{"compound": "BaLa2In2S7", "space_group": "No. 55", "method": "rVV10", "lattice constant a [Å]": 11.724, "lattice constant b [Å]": 12.569, "lattice constant c [Å]": 4.108}
{"compound": "AlB2-type HfB2", "measured": "a = 3.142, c = 3.475 Å (C32, B-rich)", "method": "LAK", "lattice constant a [Å]": 3.151, "lattice constant c [Å]": 3.508}
{"compound": "CdI2-type GeI2", "space_group": "P-3m1", "measured": "a = 4.249, c = 6.833 Å (hexagonal, single crystal)", "method": "B3LYP", "remark": "it relaxed far from the starting structure", "lattice constant a [Å]": 4.405, "lattice constant c [Å]": 11.391}
{"compound": "Heusler Rh2MnGe", "space_group": "Fm-3m", "measured": "a = 6.03 Å (L2_1 Heusler)", "method": "SCAN", "lattice constant a [Å]": 6.011}
{"compound": "RbBiGeS4", "space_group": "No. 14", "method": "vdW-DF-cx", "lattice constant a [Å]": 6.542, "lattice constant b [Å]": 6.746, "lattice constant c [Å]": 17.877, "cell angle β [degrees]": 108.54}
{"compound": "PdCrO2 delafossite", "measured": "a = 2.923, c = 18.093 Å (delafossite, 300 K, hexagonal setting, synchrotron X-ray powder diffraction)", "method": "optB88-vdW", "lattice constant a [Å]": 2.914, "lattice constant c [Å]": 18.361}
{"compound": "orthorhombic Sb2Se3", "measured": "a = 11.68 Å (300 K, on the paper's own axes)", "method": "GGA-PBEsol", "lattice constant a [Å]": 11.801, "lattice constant b [Å]": 3.979, "lattice constant c [Å]": 11.321}
{"compound": "CsSnI3", "space_group": "Pnma", "measured": "a = 10.35, b = 4.763, c = 17.684 Å (300 K, X-ray diffraction, on the paper's own axes)", "method": "HSE06", "remark": "it relaxed far from the starting structure", "lattice constant a [Å]": 8.906, "lattice constant b [Å]": 12.453, "lattice constant c [Å]": 8.617}